With PBEsol, we obtain for bismuth cobalt sulfide (BiCoS₃) [P4mm] a volume of 19.4 Å³ per atom.

With AM05, we obtain for intermetallic Hf₂Ti₇ [Amm2] a density of states within about 0.2 eV of the Fermi level of 0.937 states/eV per atom.

With MACE-MPA-0 (machine-learned potential), we obtain for ZnAg₂SiSe₄ [I-4] (uniaxially strained by +1% along [100]) an energy relative to the unstrained cell of 0.252 meV/atom and a uniaxial stress, positive in tension of 0.326 GPa.

Calculations on lanthanum titanium aluminum oxide (La₃TiAl₂O₉) [P4/mmm] with PBEsol (remark: doubtful: it includes the strain energy of another functional's geometry) yield a formation energy of -3.46 eV per atom.

As measured, Ba2LaRuO6 (P-1) has a volume of 15.59 Å³/atom (diffraction). Calculations on barium lanthanum ruthenium oxide (Ba₂LaRuO₆) [C2/m] with MACE-MPA-0 (machine-learned potential) yield a volume of 16.1 Å³ per atom.

As measured, HfC (Fm-3m) has a bulk modulus of 241 GPa (298 K). With PBE, we obtain for rock-salt HfC [Fm-3m] a bulk modulus of 241 GPa.

With HSE06@PBE, we obtain for a sheet of zinc aluminum selenide (ZnAl₂Se₄) (lattice fixed to that of ZnAl₂S₄) a calculated band gap of 1.53 eV.

Experiment gives unstrained FeRh (Pm-3m) a volume of 13.41 Å³/atom (diffraction). With PET-OMat-S (machine-learned potential), we obtain for B2 FeRh [Pm-3m] (-1.5% biaxial strain in the (001) plane) a volume of 13.5 Å³ per atom.